DFT results

As measured, RbTiPO5 (KTP type, Pna21) at ambient pressure has a density of 3.64 g/cm³. As measured, RbTiPO5 (Pna21) has a = 12.995, b = 6.518, c = 10.582 Å (diffraction, on the paper's own axes). At the PBEsol level, KTP-type RbTiPO5 (under 2.5 GPa pressure) shows a lattice parameter a of 12.83 angstrom, a lattice parameter b of 6.443 angstrom, a c-axis lattice parameter of 10.48 angstrom, a calculated density of 3.746 g cm⁻³, a mean nearest-neighbour distance of 1.753 angstrom and a shortest P nearest-neighbour distance of 1.531 angstrom.
According to SevenNet-l3i5 (machine-learned potential), Ta4Ag (I4/m) (remark: doubtful: it relaxed to a cell whose proportions differ from the given one's by over 8%) has a formation enthalpy of 0.21 eV atom⁻¹.